Calculated properties

MgCd2SSe2 (space group Imm2)
functional: DFT-HSE06
a: 4.237 Å
lattice constant b: 4.250 Å
c: 17.87 Å
ρ: 4.532 g/cm^3
avg. NN distance r_NN: 2.565 Å

Yb₂PdPtSb₂ (ytterbium palladium platinum antimonide) (space group P-4m2, No. 115)
functional: DFT-PBEsol
a: 4.609 Å
c: 6.517 Å
ρ: 10.69 g/cm^3

Na-Ga-Bi compound NaGaBi (space group C2/m, No. 12)
functional: DFT-r2SCAN
a: 10.61 Å
lattice constant b: 4.488 Å
c: 7.399 Å
ρ: 5.761 g/cm^3
lattice angle β of the conventional cell: 99.10 °

SnPbGe4Si10 (space group Amm2)
functional: DFT-r2SCAN
a: 8.003 Å
lattice constant b: 7.997 Å
c: 11.26 Å
ρ: 4.137 g/cm^3
avg. NN distance r_NN: 2.399 Å
d_min(Pb–first shell): 2.613 Å

Zr₂SiGeO₈ (space group I-4m2, No. 119)
functional: DFT-HSE06
a: 6.663 Å
c: 6.112 Å
ρ: 5.032 g/cm^3
avg. NN distance r_NN: 1.755 Å

Ti-Co-Cu compound Ti₃Co₂Cu₂ (space group I4/mmm, No. 139), pressurized to 3 GPa
functional: DFT-PBEsol
a: 2.964 Å
c: 20.14 Å
ρ: 7.294 g/cm^3
avg. NN distance r_NN: 2.510 Å
d_min(Co–first shell): 2.486 Å
longest Co–neighbour distance in the first coordination sphere: 2.964 Å

L10 iron platinum (space group P4/mmm, No. 123)
functional: DFT-r2SCAN
a: 2.731 Å
c: 3.728 Å
ρ: 14.98 g/cm^3
avg. NN distance r_NN: 2.684 Å
d_min(Pt–any atom): 2.684 Å
lab value: a = 2.722, c = 3.7 Å (diffraction); FePt (tetraferroplatinum, tetragonal, P4/mmm): density 15.16 g/cm³

YPd2Al (space group P63/mmc), -1% biaxial strain in the (0001) plane
functional: DFT-r2SCAN
a: 4.306 Å
c: 9.242 Å
ρ: 7.358 g/cm^3
avg. NN distance r_NN: 2.679 Å
d_min(Pd–first shell): 2.589 Å
longest Pd–neighbour distance in the first coordination sphere: 3.173 Å
lab value: unstrained YPd2Al (P63/mmc): a = 4.339, c = 9.105 Å (single crystal, single-crystal X-ray diffraction)

Sn₄Si₃Ge (space group P3m1, No. 156), biaxially strained by -1.5% in the (0001) plane
functional: DFT-HSE06
a: 4.196 Å
c: 13.99 Å
ρ: 4.915 g/cm^3
avg. NN distance r_NN: 2.475 Å
d_min(Sn–first shell): 2.578 Å
longest Sn–neighbour distance in the first coordination sphere: 2.836 Å

Au2Ag3 (space group R-3m)
functional: DFT-r2SCAN
a: 2.892 Å
c: 35.97 Å
ρ: 13.72 g/cm^3
avg. NN distance r_NN: 2.892 Å
d_min(Au–any atom): 2.892 Å

NbW₃Ni₄Ge₄ (niobium tungsten nickel germanide) (space group Pm, No. 6)
functional: DFT-r2SCAN
a: 6.247 Å
lattice constant b: 3.626 Å
c: 7.196 Å
ρ: 11.92 g/cm^3
avg. NN distance r_NN: 2.425 Å
lattice angle β of the conventional cell: 90.91 °

KScBi₂O₆ (potassium scandium bismuth oxide) (space group R3, No. 146), R3 site ordering, fraction of unlike pairs = 100%
functional: DFT-HSE06
a: 5.682 Å
c: 16.07 Å
ρ: 6.632 g/cm^3
avg. NN distance r_NN: 2.170 Å

Y₃RuSn₃Ge₂ (yttrium ruthenium tin germanide) (space group P-62m, No. 189), +0.75% uniaxial deformation along [1-100]
functional: DFT-r2SCAN
a: 7.462 Å
c: 4.215 Å
ρ: 7.177 g/cm^3
avg. NN distance r_NN: 2.875 Å
d_min(Y–first shell): 3.030 Å
longest Y–neighbour distance in the first coordination sphere: 3.407 Å

PbCdSn₂S₄ (lead cadmium tin sulfide) (space group I4/mmm, No. 139)
functional: DFT-r2SCAN
a: 5.806 Å
c: 11.40 Å
ρ: 5.921 g/cm^3
avg. NN distance r_NN: 2.790 Å

YOI (space group R-3m), +2.4% biaxial strain in the (0001) plane
functional: r²SCAN+D3(BJ)
a: 3.997 Å
c: 31.61 Å
ρ: 5.280 g/cm^3
avg. NN distance r_NN: 2.521 Å
d_min(I–first shell): 3.143 Å
longest I–neighbour distance in the first coordination sphere: 3.143 Å

La₄GeAsSe₂ (space group P2/m, No. 10)
functional: DFT-r2SCAN
a: 7.576 Å
lattice constant b: 4.374 Å
c: 7.577 Å
ρ: 6.040 g/cm^3
avg. NN distance r_NN: 3.067 Å